Crystal & Symmetry & Case & observed & Functional & Remark & Result \\
\hline
Ta2Si & I4/mcm & neutral N interstitial, 24-atom cell, Ta-rich & - & PBE & - & defect formation enthalpy ΔH$_{f}$ -0.06 eV \\
C54 TiSi2 & Fddd & - & volume = 14.14 Å³/atom (diffraction) & PBE & - & cell volume per atom 14.2 Å³ per atom \\
monoclinic Ga$_{2}$S$_{3}$ & - & - & formation enthalpy = -122.8 kcal/mol (298 K) & LDA & - & E$_{f}$ -0.76 eV per atom \\
(11-20)-oriented TiNbN$_{2}$ surface & P-6m2, hexagonal & 4.4 Å thin film & - & PBE & - & surface formation energy 2.52 J/m2 \\
CaRh$_{2}$ & Fd-3m, cubic & neutral interstitial oxygen atom, calculated in a cell of 24 atoms & - & MS2 & - & electronic density of states near the Fermi level (within about 0.4 eV) 0.716 states/eV per atom \\
CrTiS$_{4}$ & Cmmm, orthorhombic & neutral chromium vacancy, calculated in a cell of 24 atoms & - & PBE & - & electronic density of states near the Fermi level (within about 0.4 eV) 0.513 states/eV per atom; spin polarization P close to the Fermi level 46.65 %; total magnetic moment per cell 2.811 Bohr magnetons; largest local spin magnetic moment μ$_{spin}$ 1.963 Bohr magnetons \\
(100)-oriented HfTi$_{3}$ surface & Imm2, orthorhombic & 6.0 Å thin film & - & PBEsol & - & surface formation energy 2.03 J/m2 \\
(001)-oriented TiAu$_{2}$ surface & I4/mmm, tetragonal & 12.7 Å thin film & - & PBE & doubtful & surface formation energy 1.73 J/m2 \\